Calculated properties

SrFe₂O₆ [P6₃/mcm, hexagonal]
functional: r²SCAN
remark: not the ground state
average electron effective mass: 2.36 m0

Ti₂CoVSi₂ [R3m, rhombohedral]
functional: MN15-L
electronic DOS in a window of about ±0.2 eV centered on the Fermi energy: 0.220 states/eV per atom
spin polarization ratio near the Fermi energy: -37.92 %
maximum site-projected spin moment: 2.047 μ_B

ReIr3 [P63/mmc]
functional: LDA
remark: doubtful
electronic DOS in a window of about ±0.2 eV centered on the Fermi energy: 0.781 states/eV per atom

chalcopyrite CuGaS2 [I-42d], -1% uniaxial strain along [110]
functional: GLLB-SC
hole effective mass m_h* harmonically averaged over directions: 0.489 m0
measured: unstrained CuGaS2 (I-42d): hole mass = 0.69 m_e (single crystal, Hall-effect analysis)

Cd₆S₂SeTe₃ [P3m1, trigonal], -2.4% (101̄0) biaxial strain
functional: SOGGA11
ΔE vs. the undeformed cell: 8.801 meV per atom
average in-plane stress (tensile positive): -1.486 GPa

Mg₅Zr₃ [I4/mmm, tetragonal], -3% (001) biaxial strain
functional: EAM (force field)
ΔE vs. the undeformed cell: 17.59 meV per atom
average in-plane stress (tensile positive): -4.696 GPa

CoPtFe₆ [P6̄m2, hexagonal]
functional: GGA-PBEsol
remark: not the ground state
V/N: 12 Å³/atom

Sc₂MnIr₂NiAl₂ [P4̄m2, tetragonal]
functional: GGA-PBEsol
remark: without LO-TO splitting
highest Γ-point phonon frequency: 326 1/cm

Au₂ZnO₄ [Fd3̄m, cubic]
functional: HSE
remark: doubtful: a missing or small moment may come from starting with too little spin, or none
calculated VBM–CBM gap: 0.0 eV

elemental tin [Cmcm, orthorhombic], +3% (001) biaxial strain
functional: LDA
electronic DOS in a window of about ±0.4 eV centered on the Fermi energy: 0.176 states/eV per atom

WAs [Pnma, orthorhombic], lattice parameters set to WP values
functional: GGA-PBEsol
electronic DOS in a window of about ±0.2 eV centered on the Fermi energy: 0.368 states/eV per atom
Voigt–Reuss–Hill shear modulus: 137.0 GPa
Young's modulus E in the Hill approximation: 362.7 GPa
Poisson's ratio (Voigt–Reuss–Hill average): 0.324
polycrystalline P-wave velocity: 5.912 km/s
S-wave velocity of the polycrystalline material: 3.017 km/s

B2 iron monoaluminide, +4.5% [001]/[110] shear strain
functional: r2SCAN+SOC
electronic DOS in a window of about ±0.2 eV centered on the Fermi energy: 0.945 states/eV per atom
maximum site-projected spin moment: 0.916 μ_B
largest orbital moment magnitude on any atom: 0.047 μ_B
measured: unstrained FeAl (Pm-3m): ordered moment = 0 μB (for Fe)